## RbTaS3 (rubidium tantalum sulfide) (Pnma)
HSE06 results
calculated E_gap: 1.52 eV

## Cs3Lu2Cl9 (P-3m1)
HSE06 results
calculated E_gap: 6.21 eV

## SnCl2 (Fm-3m)
r2SCAN+rVV10 results
calculated E_gap: 2.91 eV
experiment: SnCl2 (Pnma): band gap 3.9 eV (300 K, diffuse reflectance)

## HgCmF5 (P63/mmc)
r2SCAN results
calculated E_gap: 2.32 eV

## Ba2GdTaSe6 (barium gadolinium tantalum selenide) (P21/c)
PBE results
calculated E_gap: 0.64 eV

## Rb2MnF6 (Fm-3m)
PBE results
calculated E_gap: 2.74 eV

## La3BeScS7 (lanthanum beryllium scandium sulfide) (P63)
HSE06 results
calculated E_gap: 2.00 eV

## Li7SbO6 (R3)
r2SCAN results
calculated E_gap: 4.57 eV